Calculated properties

Crystal & Symmetry & System & measured & Method & Remark & Cell volume per atom [Å3/atom] \\
\hline
Ga4BAs5 & #160 & under uniaxial strain of -0.5% in the [11-20] direction & - & HSE06 & - & 21 \\
Rb2YScS4 & P2/m & - & - & MACE-MPA-0 (machine-learned potential) & - & 26 \\
cubic chromium(III) nitride & - & - & volume = 8.92 Å³/atom (diffraction) & BEEF-vdW & - & 9 \\
CuNa2AsS4 & #121 & - & - & HISS & - & 23 \\
Ti2ZrO & #74 & - & Ti2ZrO (Cmmm): volume = 15.04 Å³/atom (diffraction) & r²SCAN+D3(BJ)-ATM & doubtful: the cells may differ in a second way, such as a distortion that only some of them made, so their differences needn't come from the stated change & 15 \\
TiWO5 & Amm2 & - & - & PBEsol & - & 13 \\
Ga3CuSc2 & #156 & - & - & r2SCAN & - & 17 \\
Ni2Pt2Co & #107 & - & - & SevenNet-l3i5 (machine-learned potential) & - & 13 \\
Ga2CuLiSe4 & #121 & - & - & WC & - & 22 \\
delafossite CuScO2 & #166 & +0.5% biaxial strain parallel to (11-20) & unstrained CuScO2 (R-3m): volume = 12.75 Å³/atom (diffraction) & r2SCAN & - & 13 \\
TiAs (titanium monoarsenide) & #194 & - & - & HSE03 & - & 17 \\
AgAu5 & #123 & - & - & r2SCAN & - & 18 \\